Computed values

## CoRuTa4 (space group P4/mmm)
SevenNet-0 (machine-learned potential) results
remark: without LO-TO splitting
highest phonon wavenumber at q = 0 (without LO–TO splitting): 172 cm-1

## Sr2H2ClBr (space group P4mm), at 16 GPa
GGA-PBEsol results
remark: without LO-TO splitting
highest phonon wavenumber at q = 0 (without LO–TO splitting): 1141 cm-1

## TaNbN2 (space group C2)
PET-MAD-S 1.6 (machine-learned potential) results
remark: without LO-TO splitting
highest phonon wavenumber at q = 0 (without LO–TO splitting): 706 cm-1

## trigonal tellurium (space group P3_221), -1.5% biaxial strain in the (0001) plane
PET-OMat-S+D3(BJ) (machine-learned potential) results
remark: without LO-TO splitting
highest phonon wavenumber at q = 0 (without LO–TO splitting): 134 cm-1
expt.: unstrained Te (trigonal, P3121): highest zone-centre phonon = 140 cm⁻¹ (300 K, Raman scattering)